DFT results

monoclinic GeSi3 (P21/m), at 4.5 GPa by HSE03 -> calculated E_gap 0.62 eV
CaC2-type barium acetylide by GW (G₀W₀@PBE) -> calculated E_gap 3.45 eV
Si4Ge3Sn (Pm), +2% biaxial strain in the (001) plane, other dimensions held by RPBE -> calculated E_gap 0.19 eV
trigonal Mg3SeTe2 (P3m1), -0.5% biaxial strain in the (0001) plane by GW (G₀W₀@PBE) -> calculated E_gap 3.08 eV
monoclinic PtPdSe4 (P21/c), -1% uniaxial strain along [001] by HSEsol -> calculated E_gap 0.90 eV
BaHgO2 (P3121) by HSE -> calculated E_gap 3.83 eV
h-BN (P63/mmc), -1.2% uniaxial strain along [11-20] by B3LYP -> calculated E_gap 5.22 eV [expt.: unstrained BN (h-BN, P63/mmc): band gap = 5.9 eV (approximate)]
Ag2Sb2O3Se3 (R3), at 4 GPa by r²SCAN -> calculated E_gap 0.00 eV
rhombohedral Al2NP (R3m) by GGA-PBE -> calculated E_gap 0.00 eV
MgSO (R3m), -0.8% biaxial strain in the (0001) plane by HSE -> calculated E_gap 0.50 eV
tetragonal NaMgSb (P4/nmm) by HSE06@PBE -> calculated E_gap 1.56 eV
β-Ge3N4 (P63/m), +1.5% uniaxial strain along [1-100] by mBJ -> calculated E_gap 3.52 eV
cubic Laves phase SrIr2, -3.6% uniaxial strain along [111], other dimensions held by optB88-vdW -> calculated E_gap 0.00 eV [expt.: unstrained SrIr2 (Fd-3m): band gap = 0 eV (a metal, no gap)]
tetragonal barium titanium oxide, -0.75% biaxial strain in the (001) plane by GW (G₀W₀@PBE) -> calculated E_gap 3.39 eV [expt.: unstrained BaTiO3 (tetragonal, P4mm): band gap = 3.3 eV]
orthorhombic In3AlP2As2 (Pmm2), Pm order by PBE0@PBE -> calculated E_gap 1.94 eV
InAlAsSb (R3m) by HSE -> calculated E_gap 0.77 eV